Calculated properties

According to LDA, RbKNaTaSe4 (I-4) (remark: doubtful: it includes the strain energy of another functional's geometry) has a formation enthalpy of -1.0 eV per atom.

At the r²SCAN+rVV10 level, PbWO4 (lead(II) tungstate) (Cmcm, #63) (remark: doubtful: it includes the strain energy of another functional's geometry) shows a formation enthalpy of -2.1 eV per atom. Experiment gives PbWO4 (I41/a) a formation enthalpy of -1122 kJ/mol (298 K).

At the r²SCAN level, Mg5Se2Te4Zn (P3m1, #156) shows a formation enthalpy of -1.1 eV per atom.

According to WC, Cu2B2SSe3 (C2) (remark: doubtful: it includes the strain energy of another functional's geometry) has a formation enthalpy of -0.2 eV per atom.

At the r²SCAN level, GeV5 (Cmmm, #65) shows a formation enthalpy of -0.2 eV per atom.

According to LDA, AgInTe2 (silver indium telluride) (P3m1, #156) (remark: doubtful: it includes the strain energy of another functional's geometry) has a formation enthalpy of -0.1 eV per atom. Experimentally, AgInTe2 (I-42d) has a formation enthalpy of -123 kJ/mol.

According to LDA, GaN2Y (I-42d, #122) (remark: doubtful: it includes the strain energy of another functional's geometry) has a formation enthalpy of -1.4 eV per atom.

According to GGA-PBEsol, Ga3P2As (Pmm2) has a formation enthalpy of -0.4 eV per atom.

At the SevenNet-l3i5 (machine-learned potential) level, CuIn4Ni2 (I4/mmm, #139) shows a formation enthalpy of -0.1 eV per atom.

According to r²SCAN+D3(BJ), Bi4Sb2S3 (P-3m1) has a formation enthalpy of -0.2 eV per atom.

According to GGA-PBEsol, stannite-type CZTSe has a formation enthalpy of -0.4 eV per atom. Experiment gives Cu2ZnSnSe4 (I-4) a formation enthalpy of -392 kJ/mol (calorimetry of direct synthesis from the elements).

At the HSE level, Ta2AlB (P63/mmc) shows a formation enthalpy of -0.6 eV per atom.